Task: estimate the r²SCAN result for SnGe2SiO8 (space group Pmmn, orthorhombic).
Answer: E_f -2.1 eV per atom

Task: estimate the LDA result for GeSb2Se2Te2 (space group R3m, rhombohedral) (remark: doubtful: it includes the strain energy of another functional's geometry).
Answer: E_f -0.1 eV per atom

Q: What does r²SCAN give for Ti4Si3Ge (space group P2/m, monoclinic) (remark: doubtful: it includes the strain energy of another functional's geometry)?
A: The E_f is -0.5 eV per atom.

Task: estimate the PBE+rVV10L result for Pt4B3 (space group C2/c, monoclinic) (remark: doubtful: it includes the strain energy of another functional's geometry).
Answer: E_f 0.0 eV per atom

Q: What does r²SCAN give for MnNiSrAs2 (space group I-4m2, tetragonal)?
A: The E_f is -0.8 eV per atom.

Q: What does LDA give for PbSiGe (space group Cm) (remark: doubtful: it includes the strain energy of another functional's geometry)?
A: The E_f is 0.3 eV per atom.

Q: What does r²SCAN give for ellisite (Tl3AsS3) (space group R3m, rhombohedral)?
A: The E_f is -0.4 eV per atom.

Q: What does PET-MAD-S 1.6 (machine-learned potential) give for AgLi3B4C4 (space group P2/m, monoclinic)?
A: The E_f is -0.3 eV per atom.

Task: estimate the PBE result for BaSi (space group Cmcm, orthorhombic) (remark: doubtful: it includes the strain energy of another functional's geometry).
Answer: E_f -0.4 eV per atom
As measured, it has a formation enthalpy of -100 kJ/mol (give or take 0.03, by Knudsen effusion).

Q: What does PBE give for MoSiC2 (space group P3m1, trigonal) (remark: doubtful: it includes the strain energy of another functional's geometry)?
A: The E_f is 0.2 eV per atom.

Q: What does r²SCAN give for rhombohedral GeSe (space group R3m) (remark: doubtful: it includes the strain energy of another functional's geometry)?
A: The E_f is -0.2 eV per atom.
In the lab, GeSe (Pnma) shows a formation enthalpy of -50.3 kJ/mol (298.15 K).

Q: What does PBE give for Pt3CoGe2Si2 (space group Pm, monoclinic)?
A: The E_f is -0.5 eV per atom.

Q: What does PBE give for TaYLi (space group P6_3/mmc, hexagonal)?
A: The E_f is 0.4 eV per atom.

Task: estimate the r²SCAN result for Ga6Ca (space group Pm-3m, cubic).
Answer: E_f 0.1 eV per atom

Task: estimate the revPBE result for PtCs2Cl4 (space group P4/mmm, tetragonal).
Answer: E_f -1.4 eV per atom

Task: estimate the PBE result for SbPbPO6 (space group P312).
Answer: E_f -1.5 eV per atom